Ba4Ga4SnSe12 (space group P-421c), on the r2SCAN+rVV10 structure
functional: LC-ωPBE
theoretical direct band gap: 7.10 eV
measured: band gap 2.16 eV (tetragonal)

V4O7 (space group P-1)
functional: r2SCAN+D3
theoretical Eg: 0.0 eV
measured: band gap 0.15 eV

Ba4Au3Ge20 (space group Pm-3n)
functional: PBE0
heat of formation: -0.3 eV/atom

LuPd3 (space group Pm-3m)
functional: LAK
volume: 18 Å³/atom
measured: volume 16.43 Å³/atom (diffraction)

Heusler Ru2TiSn
functional: BEEF-vdW
heat of formation: -0.6 eV/atom

RbTbSe2 (space group R-3m)
functional: AM05
volume: 30 Å³/atom
measured: volume 30.37 Å³/atom (153 K, diffraction)

BaCuB2O5 (space group C2)
functional: r2SCAN+D4
theoretical Eg: 1.6 eV

Na2ZnGe2S6 (space group Cc), on the r2SCAN structure
functional: evGW0
theoretical direct band gap: 4.43 eV
measured: band gap 3.25 eV

defect chalcopyrite HgIn2Te4 (space group I-4)
functional: revTPSS
heat of formation: -0.3 eV/atom

CdCl2 (space group R-3m)
functional: revPBE
remark: it relaxed far from the starting structure
theoretical Eg: 3.8 eV
measured: band gap 6.4 eV (single crystal, near-normal-incidence reflectance)

M'-yttrium orthotantalate (space group P2/c)
functional: revPBE+D3
lattice parameter a: 5.120 angstrom
b: 5.464 angstrom
c-axis lattice parameter: 5.314 angstrom
β: 96.56 deg
measured: a = 5.295, b = 5.46, c = 5.108 Å (M' monoclinic, 300 K, P2/a setting, powder XRD, on the paper's own axes)

ilmenite nickel titanium trioxide (space group R-3), on the r2SCAN+U structure
functional: CAM-B3LYP
theoretical direct band gap: 7.42 eV

NbRh3 (space group Pm-3m)
functional: DFT (r2SCAN)
lattice parameter a: 3.868 angstrom
measured: a = 3.865 Å (L1_2)

magnesium dibromide (space group P-3m1), on the r2SCAN+rVV10 structure
functional: diffusion Monte Carlo
energy of cohesion: 3.20 eV/atom
measured: cohesive energy 3.12 eV per atom (heats of formation)

CsCl-type ScRh
functional: r2SCAN+rVV10
volume: 16 Å³/atom
measured: volume 16.45 Å³/atom (diffraction)

K4Si23 clathrate
functional: AM05
heat of formation: 0.0 eV/atom

lutetium nickel borocarbide (space group I4/mmm)
functional: PBE+D3
longitudinal sound velocity: 5.93 km/s
transverse sound speed cT: 3.00 km/s
Debye temp.: 453 K
measured: Debye temperature 360 K (calorimetric, specific heat)

B1 sodium iodide
functional: PBE0
compression modulus: 16 GPa
measured: bulk modulus 14.7 GPa (powder, isothermal, static compression)

Mg3Cd (space group P63/mmc)
functional: optB86b-vdW
lattice parameter a: 6.259 angstrom
c-axis lattice parameter: 5.063 angstrom
measured: a = 6.31, c = 5.08 Å (D0_19)

Ba2TbNbO6 (space group I4/m)
functional: B3LYP
static relative permittivity: 49
measured: Ba(Tb0.5Nb0.5)O3 (alloy): static permittivity 39 (ceramic, microwave frequency)

alpha-tellurium(IV) oxide (space group P41212)
functional: rev-vdW-DF2
lattice parameter a: 4.849 angstrom
c-axis lattice parameter: 7.534 angstrom
measured: a = 4.796, c = 7.626 Å (paratellurite, single crystal)

orthorhombic gadolinium scandium oxide
functional: r2SCAN0
theoretical direct band gap: 7.41 eV

antifluorite dimagnesium germanide (space group Fm-3m)
functional: SCAN
theoretical Eg: 0.4 eV
measured: band gap 0.57 eV (CaF2 type, indirect, optical)

B2 RhAl (space group Pm-3m)
functional: DFT (r2SCAN)
volume: 13 Å³/atom